crystal & space group & system & method & remark & result & experiment \\
\hline
ZrSn3S6Te2 & Cm & (001)-plane biaxial strain: +2.4% & GGA-PBE & doubtful & strain energy E_s 3.847 meV per atom & - \\
NaCl-type BaSe & - & (001)-plane biaxial strain: +1.6% & MACE-MPA-0 (machine-learned potential) & - & V/N 38 Å3/atom & unstrained BaSe (Fm-3m): volume = 35.94 Å³/atom (diffraction) \\
hexagonal LaCl3 & P6_3/m & - & WC & doubtful & direction-averaged hole mass m_h (harmonic mean) 1.738 mₑ & - \\
Mo4SSeTe6 & Pm & uniaxial strain ∥ [010]: +1% & HSE06@PBE & - & calculated band gap 0.8 eV & - \\
zinc-blende Si0.5Ge0.5 & - & - & HSE & - & calculated band gap 1.2 eV & Si0.5Ge0.5 (alloy, amorphous): optical gap = 1.43 eV (film, hydrogenated a-Si,Ge:H, about 50 at.% Ge, magnetron sputtered, Tauc plot) \\
PbSnSb2 & R3m & at 1 GPa & HSE & - & calculated band gap 0.0 eV & - \\
ordered MnSe0.5Te0.5 & P4mm & - & r²SCAN & doubtful: it includes the strain energy of another functional's geometry & enthalpy of formation -0.2 eV/atom & - \\
CrMnB8 & P2/m & - & GGA-PBEsol & - & enthalpy of formation -0.3 eV/atom & - \\
SnCuO2 & - & sheet & revPBE+D3(BJ)+U & doubtful & electronic DOS in a window of about ±0.2 eV centered on the Fermi energy 0.293 states/eV per atom & - \\
K8SeO3 & Pm-3m & - & PBE+D3(BJ) & without LO-TO splitting & highest optical phonon frequency at Γ 243 cm-1 & - \\
Li7Ag2N3 & R-3m & - & GGA-PBE & - & crystal density 3.589 g/cc; nearest-neighbor distance averaged over all atoms 2.057 angstrom; lattice constant a 6.338 angstrom; cell length c 12.22 angstrom; average distance from the Ag site to its 2 nearest neighbors 2.094 angstrom & - \\
Si3C2Ge & Cmc21 & at 8 GPa & GGA-PBEsol & - & calculated band gap 0.0 eV & - \\